DFT results

- RbC [P-62m, #189]: DD-PBE0 computed band gap 6.48 eV
- silver aluminium selenide (AgAlSe2) [P3m1, #156]: HISS computed band gap 2.33 eV; vs experiment: AgAlSe2 (I-42d): band gap = 2.5 eV
- SiTe2 [Ibam], -0.75% biaxial strain in the (001) plane: r²SCANh computed band gap 0.84 eV
- KRbCa2AsSb [P4mm, #99]: GW (G₀W₀@LDA) computed band gap 2.03 eV
- ferroelectric LN, (0001) in-plane biaxial strain of +2%, no out-of-plane cell relaxation: LC-ωPBE computed band gap 10.47 eV; vs experiment: unstrained LiNbO3 (R3c): optical gap = 3.72 eV (single crystal, nominally pure, congruent composition (Li-deficient), optical transmission edge)
- CdHgZn2S4 [P-42m]: DD-RSH-CAM computed band gap 2.43 eV
- Cs2ZnGeTe4 [I-42m, #121]: DD-r²SCANH computed band gap 1.94 eV
- ordered HgTe0.25S0.75 [P-43m, #215]: HSE06 hybrid DFT computed band gap 0.18 eV
- TiW [I4/mmm, #139]: HSE06 hybrid DFT computed band gap 0.00 eV
- Ca2Rh3 [Immm]: HSE12s computed band gap 0.00 eV
- IrCu3 [Pm-3m, #221]: HSE06 hybrid DFT computed band gap 0.00 eV
- zinc-blende cobalt mononitride: WC computed band gap 0.00 eV
- HfZr2S3Te3 [Cm, #8]: vdW-DF3-opt1 computed band gap 0.00 eV
- Mg2Cd2Zn2Se5S [C2]: optB88-vdW computed band gap 1.27 eV
- ordered In0.8Al0.2Sb [I-4, #82]: r²SCAN+D3(BJ)+SOC computed band gap 0.20 eV
- Ca4OS3 [Pmn21, #31], +3.6% [100]/[010] shear strain: HSE06 hybrid DFT computed band gap 3.90 eV
- Cs2SnZn2Te4 [C2/m, #12]: HSE06 hybrid DFT computed band gap 1.01 eV
- chalcopyrite silver gallium telluride: HSE06 hybrid DFT computed band gap 1.19 eV; vs experiment: band gap = 1.32 eV (chalcopyrite, direct)
- Mg2Ta2IBr7 [Cm, #8], in the Mg2V2IBr7 lattice: HSE06+D3(BJ) (remark: doubtful) computed band gap 0.42 eV
- SnPb4SeTe4 [C2/m, #12], under uniaxial strain of -1% in the [001] direction: HSE06 hybrid DFT computed band gap 0.74 eV
- RbAgZnS2 [C2/c, #15], in the RbNaZnS2 lattice: PBEsol+D3(BJ) computed band gap 0.90 eV; vs experiment: unstrained RbAgZnS2 (alloy, I4/mmm): band gap = 2.05 eV (UV-vis diffuse reflectance)
- Ba2Sc2AsP [Imma, #74]: HSE03 computed band gap 0.00 eV
- InGaPSb [Pmm2]: r²SCAN0 computed band gap 1.34 eV
- MgSn5 [P-62m]: DFT (PBEsol) computed band gap 0.00 eV